[DFT-HSE06] w-BN in P63mc: calculated band-gap energy = 6.58 eV [observed: BN (hexagonal (hBN), P63/mmc): optical gap = 5.9 eV (electron energy loss spectroscopy)]
[DFT (LDA)] Al2B2N3P in Pmm2: calculated band-gap energy = 0.90 eV